DFT results

LiNbO3-type ZnGeO3 / LAK / calculated widest gap near the Fermi level 2.761 eV / calculated gap between filled and empty levels 2.761 eV
cubic BaSnO3 (Pm-3m), S_O, doped with 4.17% sulfur / r²SCAN / calculated widest gap near the Fermi level 0.913 eV / calculated gap between filled and empty levels 0.913 eV; vs lab value: undoped BaSnO3 (cubic perovskite, Pm-3m): band gap = 2.95 eV (single crystal, optical transmission)
red lead (Pb3O4), Mn_Pb (3-fold site), substitution level 1/12 / DD-r²SCANH (remark: doubtful: the moment doesn't fit the electron count, so bands are partly filled on this k-mesh) / calculated widest gap near the Fermi level 1.969 eV / calculated gap between filled and empty levels 0.000 eV / net spin moment of the cell 4 μB / largest spin moment on one atom 3.696 μB; vs lab value: undoped Pb3O4 (P42/mbc): band gap = 2.1 eV (diffuse reflectance spectroscopy)
Ge8SSe6Te (Pm), Sb_Ge (site 1 of 8), substitution level 1/16 / HSE06 / calculated widest gap near the Fermi level 0.989 eV / calculated gap between filled and empty levels 0.000 eV
Sc2GaAl5N8 (Cm), neutral Ga_i, 32-atom supercell / TPSS / calculated widest gap near the Fermi level 1.564 eV / calculated gap between filled and empty levels 0.000 eV
tiemannite (HgSe), Hf_Hg, substitution level 1/16 / HISS / calculated widest gap near the Fermi level 0.347 eV / calculated gap between filled and empty levels 0.000 eV; vs lab value: undoped HgSe (F-43m): band gap = 0.0 eV (zero-gap material)
KCdCO3F (P-6c2) / evGW@r²SCAN / calculated widest gap near the Fermi level 6.560 eV / calculated gap between filled and empty levels 6.560 eV; vs lab value: KCdCO3F (P-6m2): optical gap = 5.11 eV (powder, diffuse reflectance)
Sr2Sn3O8 (C2/m), P substituting for O (site 2 of 3), 1 in 16 / WC (remark: doubtful) / calculated widest gap near the Fermi level 0.730 eV
AgC2N3 (Pnma), Mg substituting for Ag, 1 in 8 / LDA / calculated widest gap near the Fermi level 1.799 eV / calculated gap between filled and empty levels 0.070 eV
Ge3Si13 (P1) / HSEsol / calculated widest gap near the Fermi level 0.927 eV / calculated gap between filled and empty levels 0.927 eV
Pb2AlTaO6 (R-3), neutral Al vacancy, 40-atom cell / HSE06 / calculated widest gap near the Fermi level 3.437 eV / calculated gap between filled and empty levels 0.000 eV
SnF3 (C2/c), Cl_F (site 1 of 3), substitution level 1/36 / r²SCANh / calculated widest gap near the Fermi level 4.040 eV / calculated gap between filled and empty levels 4.040 eV
CsKPdH2 (I4mm), neutral H vacancy (5-fold site), 25-atom cell / r²SCAN / calculated widest gap near the Fermi level 0.712 eV / calculated gap between filled and empty levels 0.712 eV
Ba2In2O5 (P4/mmm) / DSH / calculated widest gap near the Fermi level 2.341 eV / calculated gap between filled and empty levels 2.341 eV; vs lab value: Ba2In2O5 (Ima2): optical gap = 2.94 eV (at an unstated temperature, by diffuse reflectance spectroscopy, on a polycrystal)
InGa5P6 (Pmm2) / PBEsol / calculated widest gap near the Fermi level 1.336 eV / calculated gap between filled and empty levels 1.336 eV
wadsleyite (Mg2SiO4) (Imma), Bi substituting for Mg (site 1 of 3), 1 in 8 / HSE06 / calculated widest gap near the Fermi level 2.090 eV / calculated gap between filled and empty levels 1.666 eV / net spin moment of the cell 1 μB / largest spin moment on one atom 0.185 μB; vs lab value: undoped Mg2SiO4 (forsterite, Pnma): band gap = 8.7 eV (300 K, normal-incidence specular reflectance)
AgNiSO4F (P-1), neutral O vacancy (site 2 of 4), 32-atom cell / DSH / calculated widest gap near the Fermi level 5.515 eV / calculated gap between filled and empty levels 5.515 eV / net spin moment of the cell 0.000 μB / largest spin moment on one atom 1.853 μB
LaMoO4F (C2/m), N substituting for O (site 1 of 3), 1 in 16 / PBEsol0 (remark: doubtful) / calculated widest gap near the Fermi level 3.003 eV
Cd2HgSeTe2 (P3m1), neutral Vac_Hg (site 1 of 2), 36-atom supercell / r²SCAN+D3(BJ) / calculated widest gap near the Fermi level 0.307 eV / calculated gap between filled and empty levels 0.000 eV
SrZrGe2O7 (C2), Sb_Ge, substitution level 1/6 / r²SCAN+D3(BJ) / calculated widest gap near the Fermi level 1.827 eV / calculated gap between filled and empty levels 0.961 eV
orthorhombic perovskite CaZrO3, Ti_Ca, substitution level 1/8 / HSE06 / calculated widest gap near the Fermi level 3.439 eV / calculated gap between filled and empty levels 1.862 eV / net spin moment of the cell 2 μB / largest spin moment on one atom 1.454 μB
KMnCl3 (I4/mcm), S_Cl (2-fold site), substitution level 1/24 / HSE06 / calculated widest gap near the Fermi level 2.787 eV / calculated gap between filled and empty levels 1.205 eV / net spin moment of the cell 1 μB / largest spin moment on one atom 4.598 μB
Ba2YB2O6Cl (P21/m), neutral Ba vacancy (15-fold site), 48-atom cell / DD-r²SCANH / calculated widest gap near the Fermi level 4.582 eV / calculated gap between filled and empty levels 1.046 eV / net spin moment of the cell 0.000 μB / largest spin moment on one atom 0.480 μB
NiSe2V2O10 (P-1), neutral Ni interstitial, 30-atom cell / DSH / calculated widest gap near the Fermi level 3.242 eV / calculated gap between filled and empty levels 3.242 eV / net spin moment of the cell 8 μB / largest spin moment on one atom 1.844 μB
monoclinic In2Ge2O7, Mn_Ge, substitution level 1/6 / HSE06 / calculated widest gap near the Fermi level 2.626 eV / calculated gap between filled and empty levels 2.626 eV / net spin moment of the cell 3 μB / largest spin moment on one atom 2.539 μB; vs lab value: undoped In2Ge2O7 (C2/m): band gap = 4.43 eV
beta-MgMoO4, Zn_Mo (site 2 of 2), substitution level 1/4 / BLYP (remark: doubtful) / calculated widest gap near the Fermi level 2.281 eV; vs lab value: undoped MgMoO4 (C2/m): band gap = 4.97 eV (single crystal, optical absorption edge)
PbCd3Se3Te (Pmm2) / HSE06 / calculated widest gap near the Fermi level 1.994 eV / calculated gap between filled and empty levels 1.994 eV
WMoS2Te2 (Pmm2), Re_Mo (10-fold site), substitution level 1/4 / HSE06 / calculated widest gap near the Fermi level 0.297 eV / calculated gap between filled and empty levels 0.000 eV
InMnF3 (P-1) / HISS (remark: not the ground state) / calculated widest gap near the Fermi level 3.142 eV / calculated gap between filled and empty levels 3.142 eV / largest spin moment on one atom 4.401 μB
Ga8Te2Se3S3 (P1), neutral Ga vacancy (site 5 of 8), 32-atom cell / r²SCAN+D3(BJ) / calculated widest gap near the Fermi level 0.974 eV / calculated gap between filled and empty levels 0.000 eV
TiVO3 (R-3), Cl substituting for O, 1 in 24 / HSE06 / calculated widest gap near the Fermi level 1.305 eV / calculated gap between filled and empty levels 1.305 eV / net spin moment of the cell 1 μB / largest spin moment on one atom 2.477 μB
GeBi2Se4 (R-3m) / HSE06 / calculated widest gap near the Fermi level 0.874 eV / calculated gap between filled and empty levels 0.874 eV